DFT results

Hg2CuTi-type Mn2NiSb by r2SCAN meta-GGA -> highest magnetic moment on any atom 3.80 Bohr magnetons, magnetisation μ0M 0.12 T, spin polarization ratio at the Fermi energy (absolute value) 1 %, ferromagnetic stabilization energy relative to the lowest competing magnetic order -301 meV per magnetic atom
cadmium telluride (Pbca, No. 61) by HSEsol -> volume 35.7 Å3/atom; vs measured: CdTe (F-43m): volume = 34.01 Å³/atom (diffraction)